EuTaSe4 (C2/c) / r²SCAN / net magnetic moment 1.06 μB per atom
IrPtCo₆Si₄ (Pm, monoclinic), -1% (001) biaxial strain / GGA-PBEsol / density of states within about 0.4 eV of the Fermi level 0.837 states/eV per atom / spin polarisation near the Fermi level -10.30 % / largest spin moment on one atom 0.587 μB / energy relative to the unstrained cell 2.279 meV/atom / mean in-plane stress, positive in tension -3.288 GPa
Cd3MgZn2Se5Te (Cm), +1.5% shear strain between [100] and [010] / GGA-PBEsol / mean electron effective mass 0.08 electron masses
ZrAuGa (P-6m2) / OFR2 / density of states within about 0.4 eV of the Fermi level 0.349 states/eV per atom
HfSnS₂Se₂ (P2/m, monoclinic) / LDA / density of states within about 0.2 eV of the Fermi level 0.214 states/eV per atom / shear modulus (Hill average) 22.55 GPa / Young's modulus (Hill average) 58.40 GPa / Poisson's ratio (Hill average) 0.295
BaYCuTe₂Se (Cmc2₁, orthorhombic) / PET-OMat-S (machine-learned potential) / shear modulus (Hill average) 17.58 GPa / Young's modulus (Hill average) 45.39 GPa / Poisson's ratio (Hill average) 0.291 / longitudinal speed of sound in a polycrystal 3.234 km/s / transverse speed of sound in a polycrystal 1.757 km/s / elastic Debye temperature 187.2 K
MnVSe₃ (P2₁/m, monoclinic) / rVV10 / lowest optical phonon at the zone centre (negative if imaginary) 74.15 cm⁻¹
Pt₇Pd (Fm3̄m, cubic) / PET-MAD-S 1.6 (machine-learned potential) / lowest optical phonon at the zone centre (negative if imaginary) 91.55 cm⁻¹
BiCrCl₆ (C2, monoclinic), cell parameters taken from BiCrBr₆ / MGGAC (remark: doubtful) / hole mass (harmonic mean over directions) 4.712 m_e
Ga6P2AsSb3 (P3m1), +2% biaxial strain in the (0001) plane / r²SCAN / volume 25.7 Å³ per atom
Al₂CoSn (P6₃/mmc, hexagonal) / r²SCAN / volume 15.8 Å³ per atom
TaCoSi (F4̄3m, cubic) / GGA-PBEsol (remark: without LO-TO splitting) / highest zone-center phonon frequency 343 cm⁻¹
NbIr₂Co (Amm2, orthorhombic) / GGA-PBEsol / volume 13.8 Å³ per atom
C₂H₃AgClN (P2₁/m, monoclinic), external pressure of 4.5 GPa / HSE06+D3 / volume 11.5 Å³ per atom
Y₄Co₂Sn₅ (C2/m, monoclinic) / r²SCAN / volume 23.2 Å³ per atom
Ni₃Li₃Ga₂ (Pmmm, orthorhombic) / GGA-PBEsol / density 5.970 g/cm³ / mean distance to the nearest neighbour 2.441 Å / lattice constant a 3.704 Å / lattice constant b 3.895 Å / lattice constant c 6.484 Å / mean distance from the Li site to its 12 nearest neighbours 2.570 Å
VRhCoPt (Pmmm, orthorhombic) / MS-PBEl (remark: doubtful) / density of states within about 0.2 eV of the Fermi level 0.589 states/eV per atom / mean Fermi velocity 3.283 10⁵ m/s / spin polarisation near the Fermi level -74.84 % / largest spin moment on one atom 1.584 μB
NbMn2Te6 (C2/m) / HSE / net magnetic moment 0.67 μB per atom
TaNi (Pnma) / PBEsol+DMFT / largest lasting moment of a d shell in the paramagnet 0.055 μB / largest instantaneous moment of a d shell 1.073 μB / mass enhancement of the quasiparticles 1.119
Sr₂LaRuO₆ (P1̄, triclinic), cell parameters taken from Ba₂LaRuO₆ / r²SCAN / mean distance to the nearest neighbour 2.152 Å / mean distance from the Sr site to its 12 nearest neighbours 3.055 Å
Bi₃InS₆ (R3m, rhombohedral) / LDA / formation energy -0.56 eV per atom
CuGeF₄ (C2/c, monoclinic), external pressure of 9 GPa / GGA-PBEsol / net magnetic moment 0.15 μB per atom
MgScRhPt (P-42m) / r²SCAN / formation energy -1.01 eV per atom
alpha-cristobalite silica / rev-vdW-DF2 / shear modulus (Hill average) 40.52 GPa / Young's modulus (Hill average) 76.87 GPa / elastic constant C11 84.37 GPa / elastic constant C12 3.97 GPa / elastic constant C13 0.64 GPa [measured: shear modulus 39.1 GPa (low cristobalite), Young's modulus 65 GPa (low cristobalite, 296 K), C11 59.4 GPa (Brillouin scattering), C12 3.8 GPa (single crystal, Brillouin scattering), C13 -4.4 GPa (Brillouin scattering)]
TiMn₂Te₆ (C2/m, monoclinic), [010]–[001] shear strain: +1.5% / PBEsol+DMFT / largest lasting moment of a d shell in the paramagnet 2.904 μB / largest instantaneous moment of a d shell 3.181 μB
YPd₅Al₄ (P4/mmm, tetragonal), uniaxial strain ε = -1.5% along [100] / HISS / density of states within about 0.2 eV of the Fermi level 0.301 states/eV per atom
zircon-type lutetium orthovanadate (I4₁/amd, tetragonal), uniaxial strain ε = -0.5% along [110] / SevenNet-0 (machine-learned potential) / volume 13.1 Å³ per atom [measured: unstrained LuVO4 (I41/amd): volume 12.80 Å³/atom (298 K, diffraction)]
LaLuAl₂O₆ (P4/mmm, tetragonal), external pressure of 6 GPa / r²SCAN / mean electron effective mass 0.50 electron masses
VNi₆Ge₆ (P6/mmm, hexagonal) / GGA-PBEsol / net magnetic moment 0.14 μB per atom
Ge2Bi2S5 (Cm) / HSE / volume 25.5 Å³ per atom
CrMo₂O₈ (P3̄m1, trigonal) / rev-vdW-DF2 / net magnetic moment 0.18 μB per atom
Mg₂MnN₃ (P1̄, triclinic) / WC / net magnetic moment 0.00 μB per atom